Calculated properties

| Crystal | Space group | System | expt. | Functional | Remark | Result |
|---|---|---|---|---|---|---|
| HfAlN2F | P-6m2 | (11-20) surface, film 8.3 angstroms in thickness | - | optB88-vdW | doubtful: it includes the strain energy of another functional's geometry | surface energy 1.5 J/m^2 |
| ZnMg5O6 | Cmmm | (010) surface, film 12.7 angstroms in thickness | - | DFT-LDA | - | E_vac − E_CBM 1.9 eV |
| NiPdGeSi | Pmm2 | - | - | MACE-MPA-0 (machine-learned potential) | - | second-order elastic constant C44 51.31 GPa; ν_VRH 0.348; longitudinal wave velocity of the polycrystalline aggregate 4.650 km/s; transverse acoustic velocity v_T in polycrystalline form 2.242 km/s; Debye temperature (elastic) 312.5 K |
| rock salt SnSe | - | (110) surface, film 6.3 angstroms in thickness | - | DFT (PBEsol) | - | average nearest-neighbour interatomic distance 2.893 angstrom; film thickness measured between the outermost atomic centers 3.983 angstrom; min. internuclear distance 2.889 angstrom |
| M-type TaYO4 | - | - | band gap = 5.0 eV (transmittance) | revTPSS | - | computed bandgap energy 4.1 eV |
| ordered TiSi0.75Ge0.25 | Cmmm | - | - | MS2 | - | density of states within about 0.4 eV of the Fermi energy 0.541 states/eV per atom |
| InAl3AsSb3 | R3m | Hg substituting for In, 1 in 4 | - | DFT (PBEsol) | - | substitution energy 0.5 eV |
| ilmenite-type SnMgO3 | - | copper substitutional on magnesium (CuMg), 1-in-8 replacement | - | DFT (r2SCAN) | - | a 5.267 angstrom; lattice parameter c 14.10 angstrom; doped-site bond distance d_avg, averaged over the 6 nearest neighbours 2.138 angstrom; ΔV/V (per-atom volumes) 0.027 % |
| HfN | P6_3/mmc | (10-10) surface, film 10.9 angstroms in thickness | - | PET-OMAD-S (machine-learned potential) | - | surface energy 2.0 J/m^2 |
| CrKSbAsS7 | P1 | - | - | DFT (r2SCAN) | - | total magnetic moment per atom 0.3 μ_B/atom |
| C40 VSi2 | P6422 | (0001) surface, 4.2 Å film | - | DFT (PBEsol) | - | density of states within about 0.2 eV of the Fermi energy 0.791 states/eV per atom |
| NiPtGeSi | Pmc2_1 | (010) surface, film 5.9 angstroms in thickness | - | DFT (PBEsol) | - | density of states within about 0.2 eV of the Fermi energy 0.627 states/eV per atom |
| NiCoSi2 | P2_1 | (001) surface, film 4.4 angstroms in thickness | - | DFT (PBEsol) | - | density of states within about 0.2 eV of the Fermi energy 0.576 states/eV per atom |
| CuClBr | Cm | nanosheet, 1 layer thick | - | PBE+D3(BJ) | - | density of states within about 0.2 eV of the Fermi energy 0.945 states/eV per atom |
| hcp Zn | P6_3/mmc | (0001) surface, film 4.9 angstroms in thickness | surface energy = 0.575 J/m² (hcp, single crystal, (0001) face, cleavage) | DFT (PBEsol) | doubtful: it includes the strain energy of another functional's geometry | surface energy 0.8 J/m^2 |
| AlIn3ScN5 | R3m | neutral nitrogen vacancy (VN) (site 1 of 5), cell size N_atoms = 30 | - | DFT (r2SCAN) | - | computed maximum bandgap in the neighbourhood of the Fermi energy 0.807 eV; computed energy of the lowest unoccupied state relative to the highest occupied state 0.000 eV |
| 4H-Ag | P63/mmc | (0001) surface, 16.9 Å film | Ag (Fm-3m): mean surface energy = 1.14 J/m² | MEAM (force field) | - | surface energy 0.8 J/m^2 |
| RuVSi | F-43m | (110) surface, film 8.0 angstroms in thickness | - | DFT (PBE) | doubtful: it includes the strain energy of another functional's geometry | surface energy 2.0 J/m^2 |
| RuOsB4 | Pmm2 | (110) surface, film 9.7 angstroms in thickness | - | vdW-DF | doubtful: it includes the strain energy of another functional's geometry | surface energy 2.0 J/m^2 |
| cubic diamond (C) | - | (110) surface, H-capped slab of thickness 6.3 Å | - | PBE+D3(BJ) | doubtful: it includes the strain energy of another functional's geometry | E_surf with the bulk solid and H2 molecules as reference states -0.602 J/m^2 |
| TiNi4As2 | P42/mnm | - | - | PET-OMat-S (machine-learned potential) | - | second-order elastic constant C44 64.83 GPa; highest Γ-point phonon frequency of the simulation cell 315.8 cm⁻¹; ν_VRH 0.356; longitudinal wave velocity of the polycrystalline aggregate 5.469 km/s; transverse acoustic velocity v_T in polycrystalline form 2.584 km/s; Debye temperature (elastic) 368.9 K |
| ZrHfSSe2Te | - | nanosheet | - | DFT (r2SCAN) | - | E_vac − E_CBM 4.9 eV |
| BiSbS3 | Cm | sheet, 1 layer | - | PBE+D3(BJ) | - | average nearest-neighbour interatomic distance 2.563 angstrom; z_max − z_min of the atomic positions 6.632 angstrom; a 3.829 angstrom; b 14.19 angstrom |
| ZrO2 | P4_2/nmc | (100) surface, film 10.9 angstroms in thickness | - | DFT (PBE) | doubtful: the cells may differ in a second way, such as a distortion that only some of them made, so their differences needn't come from the stated change | average nearest-neighbour interatomic distance 2.033 angstrom; film thickness measured between the outermost atomic centers 9.441 angstrom; min. internuclear distance 2.004 angstrom |
| ordered Sc0.6Al0.4N | C2/m | (100) surface, film 4.4 angstroms in thickness | - | DFT (PBE) | - | work function φ 3.1 eV |
| Ga2AlNP2 | Cm | (010) surface, 5.5 Å film | - | PBE0@PBE | - | IP 6.3 eV |
| Si4Ge3C | Pm | - | - | DFT (PBEsol) | - | density of states within about 0.4 eV of the Fermi energy 0.121 states/eV per atom |
| 2H-SiC | - | biaxially strained by -0.75% in the (0001) plane | unstrained SiC (α, wurtzite, P63mc): a = 3.081, c = 5.039 Å | DFT (PBEsol) | - | a 3.052 angstrom; lattice parameter c 5.071 angstrom |
| CoNi3Si8 | Cmmm | - | - | DFT (PBEsol) | - | a 7.576 angstrom; b 10.67 angstrom; lattice parameter c 3.795 angstrom |
| MoTa | Cmmm | (100) surface, film 4.9 angstroms in thickness | - | DFT (PBE) | - | density of states within about 0.2 eV of the Fermi energy 1.540 states/eV per atom |
| Al4P2AsSb | R3m | (11-20) surface, film 4.1 angstroms in thickness | - | PET-MAD-S 1.6 (machine-learned potential) | - | surface energy 0.6 J/m^2 |
| Mn2Cu3 | C2/m | (100) surface, 11.0 Å film | - | DFT (PBEsol) | - | density of states within about 0.2 eV of the Fermi energy 0.831 states/eV per atom; spin polarization near E_F -34.04 %; maximum site-projected spin moment 3.754 μ_B |